Calculated properties

Compound, Symmetry, System, Theory, Result, experiment
Ga4TeSeS2, "P3m1, #156", "neutral Te self-interstitial, 32-atom cell", HSE, calculated largest energy gap near the Fermi level 0.784 eV; calculated E_gap (HOMO-LUMO) 0.784 eV, -
NiFe, "P4/mmm, #123", -, RPBE, D(E) averaged from about 0.2 eV below to about 0.2 eV above EF 1.153 states/eV per atom; spin polarisation in the vicinity of the Fermi level -65.58 %; largest single-site spin moment (m_max) 2.607 μ_B, "NiFe (alloy, Fm-3m): ordered moment 2.6 μB (for Fe, neutron diffuse scattering)"